Calculations on Sn₂MoNb in P3̄m1 with r2SCAN yield a net moment of 0.0 μB/atom.

Calculations on Zr2Co2NiCuIn2 in P-4m2 (double counting: fixed, bands: r2scan, kelvin: 600) with r2SCAN+DMFT at 600 K with a fixed double counting yield a magnetic ions' share of the states at the poorer edge of the gap by DMFT, taken as 0 if there is no gap or a wide band sets it of 0.00 %.

With r2SCAN+rVV10, we obtain for Cr2SnSe5 in C2/m an energy of formation of -0.6 eV/atom.

Calculations on Sc₂Te₃ in R3̄c with diffusion Monte Carlo on cohesion (with LDA's fixed nodes) yield a cohesive energy by diffusion Monte Carlo of 4.31 eV per atom. Experimentally, Sc2Te3 (phase not stated) has a cohesive energy of 4.38 eV per atom (heats of formation).

With r2SCAN+rVV10, we obtain for Ga₂Se in P2₁/c an energy of formation of -0.4 eV/atom.

With r2SCAN, we obtain for Ni3Ir7 in C2/m a density of 18.96 g/cm³, an energy above competing phases of 70 meV/atom, a cohesive energy of 6.33 eV/atom and a states at Fermi level of 0.95 per eV per atom.

With G₀W₀@r2SCAN, we obtain for NiMn₅Si₆ in P2₁ (start: r²SCAN) a lifetime of electrons at 2 eV by G0W0 of 5.0 fs, an inelastic mean free path of electrons at 2 eV by G0W0 of 0.9 nm, a lifetime of holes at 2 eV by G0W0 of 4.6 fs, an inelastic mean free path of holes at 2 eV by G0W0 of 0.4 nm, an inelastic mean free path of electrons at 5 eV by G0W0 of 0.7 nm and a ratio of majority to minority electrons' paths at 2 eV by G0W0 of 8.6.

With r2SCAN, we obtain for TiCa₂O₄ in Pbam an energy of formation of -3.3 eV/atom.

With r2SCAN, we obtain for Co₃Si₅ in C2/m a volume of 12 Å³/atom.

Calculations on lammerite (Cu₃As₂O₈) in P2₁/c with r2SCAN+U yield a volume of 11 Å³/atom. Experiment gives it a volume of 11.37 Å³/atom (diffraction).

With r2SCAN+U, we obtain for MgCoO2 in P3m1 a density of 4.03 g/cm³ and an energy above competing phases of 61 meV/atom.

Calculations on BiAu₇Cr in Pmmn with r2SCAN yield a volume of 19 Å³/atom.